Task: estimate the r2SCAN result for a random mixed crystal of W$_{2.5}$Ta$_{2.5}$Si$_{3}$ in I4/mcm.
Answer: average volume per atom 15.0 A^3/atom

Q: What does r2SCAN give for a random alloy of Ga0.75In0.25TaO4 in P2/c?
A: The average volume per atom is 11.0 A^3/atom.

Q: What does r²SCAN+rVV10 give for triclinic C$_{10}$H$_{8}$CoN$_{6}$O$_{4}$S$_{2}$ in P-1?
A: The average volume per atom is 10.9 A^3/atom.
In the lab, it shows a volume of 11.43 Å³/atom (293 K, diffraction).

Q: What does r²SCAN+rVV10 give for monoclinic CuAsO$_{4}$ in C2/m?
A: The average volume per atom is 11.7 A^3/atom.

Task: estimate the r2SCAN result for a random mixed crystal of W$_{1.25}$Ta$_{3.75}$Si$_{3}$ in I4/mcm.
Answer: average volume per atom 15.4 A^3/atom

Q: What does r²SCAN+rVV10 give for triclinic BaSbSe$_{2}$F in P-1?
A: The average volume per atom is 27.1 A^3/atom.
Measurements on BaSbSe2F (P-1) find a volume of 26.88 Å³/atom (293 K, diffraction).

Task: estimate the r2SCAN result for Y5HfN6 in C2/m.
Answer: average volume per atom 14.0 A^3/atom

Task: estimate the r2SCAN result for rhombohedral ZrNb$_{3}$C$_{4}$ in R-3m.
Answer: average volume per atom 11.7 A^3/atom

Q: What does r²SCAN+U give for a random alloy of LaV0.75Cr0.25O3 in Pnma?
A: The average volume per atom is 12.1 A^3/atom.

Q: What does r²SCAN+U give for a random alloy of Ta2V0.5Co0.5O6 in P42/mnm?
A: The average volume per atom is 11.5 A^3/atom.

Task: estimate the r2SCAN result for a random mixed crystal of Gd$_{0.875}$Y$_{0.125}$VO$_{4}$ in I4$_{1}$/amd.
Answer: average volume per atom 13.7 A^3/atom

Task: estimate the r2SCAN result for BaGa2Ge2O8 in P21/c.
Answer: average volume per atom 15.8 A^3/atom
In experiments on BaGa2Ge2O8 (P21/c), the volume is 15.61 Å³/atom (diffraction).